First-principles data

Compound; Symmetry; Case; Theory; Remark; Result; experimental value
WMo5N6; C2/m; +1% uniaxial strain along [001]; PBEsol; -; volume per atom 9.9 Å³ per atom; -
trigonal B2AlAsSb2; P3m1, #156; -; PBEsol; -; compression modulus 90 GPa; -
hexagonal YRu3Si2 (yttrium ruthenium silicide); P6/mmm, #191; -; PBEsol; -; volume per atom 15.7 Å³ per atom; -
orthorhombic yttrium niobate; Cmmm, #65; -; SevenNet-l3i5 (machine-learned potential); without LO-TO splitting; highest optical phonon frequency at Γ 762 cm-1; YNbO4 (M fergusonite (monoclinic), C2/c): highest zone-centre phonon 832 cm⁻¹ (Raman-active modes only, Raman spectroscopy)
rhombohedral Nb-Mo-Pt-Al compound Nb3Mo3PtAl; R3, #146; uniaxial strain ε = +2% along [0001]; PBE; -; "a 7.154 Å; c 8.953 Å; volumetric mass density 9.899 g/cm^3; average nearest-neighbor distance 2.599 Å; shortest Mo–neighbor distance in the first coordination shell 2.527 Å; longest Mo–neighbour distance in the first coordination sphere 3.175 Å"; -
zinc-blende InSb; F-43m; +2% biaxial strain in the (111) plane; PBEsol; -; volume per atom 35.5 Å³ per atom; unstrained InSb (F-43m): volume 34.12 Å³/atom (diffraction)
orthorhombic Cs4Si3Se3; Fmm2, #42; -; PBEsol; -; volume per atom 36.5 Å³ per atom; -
monoclinic Ti3Cr3S (titanium chromium sulfide); Cm, #8; -; PBEsol; -; theoretical band-gap energy 0.00 eV; -
orthorhombic SnGe2SiO8; Imm2, #44; P = 4 GPa; LDA; -; hole effective mass (harmonic mean over directions) 1.257 m₀; -
rhombohedral GeSc2Te4; R-3m, #166; -; rVV10; -; "a 4.208 Å; c 41.23 Å; volumetric mass density 5.301 g/cm^3; average nearest-neighbor distance 2.934 Å"; -
hexagonal TiMoTe4 (titanium molybdenum telluride); P-6m2, #187; -; rev-vdW-DF2; -; volume per atom 26.1 Å³ per atom; -
orthorhombic WGa2B2 (tungsten gallium boride); Imm2, #44; -2.4% isotropic strain within the (100) plane; PBE; -; volume per atom 12.5 Å³ per atom; -
GaAl3AsSb3; Cm; -1% biaxial strain in the (100) plane; PBEsol; -; "hole effective mass (harmonic mean over directions) 0.141 m₀; energy difference ΔE with respect to the unstrained lattice 2.208 meV per atom; average in-plane stress (σ_xx + σ_yy)/2 (tensile > 0) -1.269 GPa"; -
rhombohedral PZT 50/50; R3m, #160; -; PBE; -; structural energy difference relative to the Pmm2 form 6.04 meV per atom; -
PtRu3; R-3m; -4.5% uniaxial strain along [1-100]; PBEsol; -; "DOS within ~0.2 eV of E_F 1.040 states/eV per atom; mean magnitude of the group velocity on the Fermi surface 5.016 10⁵ m/s; energy difference ΔE with respect to the unstrained lattice 50.58 meV per atom; axial stress under uniaxial loading (tensile positive) -26.21 GPa"; -
cubic Tb-Y-Ni compound TbYNi4; F-43m, #216; -; PBEsol; -; "a 7.050 Å; volumetric mass density 9.147 g/cm^3; average nearest-neighbor distance 2.633 Å; shortest Tb–neighbor distance in the first coordination shell 2.922 Å; longest Tb–neighbour distance in the first coordination sphere 3.053 Å"; -